First-principles data

hexagonal La2Ni4Zn3Ge3 [P6/mmm, hexagonal] (+2.4% biaxial strain in the (0001) plane) was studied in DFT-PBEsol, where its volume equals 16.4 Å³/atom. Within PBE+D3(BJ), tetragonal lead tetrafluoride [I4/mmm, tetragonal] is found to have a volume of 15.6 Å³/atom. In the lab, it shows a volume of 14.48 Å³/atom (diffraction). Within PBE+D3(BJ), CdI2-type platinum diselenide (-2.25% biaxial strain in the (0001) plane) is found to have a volume of 19.6 Å³/atom. Experimentally, unstrained PtSe2 (P-3m1) has a volume of 20.18 Å³/atom (diffraction). hexagonal Ga3NSe3 [P-62m, hexagonal] was studied in PBE+D3(BJ), where its volume equals 28.0 Å³/atom. Mg2ZnO3 [I4/mmm] (+0.75% biaxial strain in the (001) plane) was studied in DFT-PBEsol, where its volume equals 9.6 Å³/atom. monoclinic TaW6Mo [P2/m, monoclinic] (+1% biaxial strain in the (001) plane) was studied in DFT-PBEsol, where its volume equals 16.0 Å³/atom. Within PBE+U, Na3Fe2O4 [Cmcm] is found to have a volume of 14.4 Å³/atom. Within DFT-PBE, orthorhombic HfZr2TiO8 [Amm2, orthorhombic] (at 4 GPa) is found to have a volume of 10.9 Å³/atom. zinc-blende CdS [F-43m] was studied in DFT-PBEsol, where its volume equals 24.8 Å³/atom. Measurements on it find a volume of 24.81 Å³/atom (diffraction). Within PET-OMat-S (machine-learned potential), trigonal Hf2ZrCN2 [P-3m1, trigonal] (+2% uniaxial strain along [0001]) is found to have a volume of 12.2 Å³/atom. Within PET-MAD-S 1.6 (machine-learned potential), trigonal NbMoN2 [P-3m1, trigonal] (+1.5% biaxial strain in the (0001) plane) is found to have a volume of 10.6 Å³/atom. orthorhombic GeSiCSn [Pmn2_1, orthorhombic] (-2% uniaxial strain along [001]) was studied in DFT-PBEsol, where its volume equals 18.0 Å³/atom.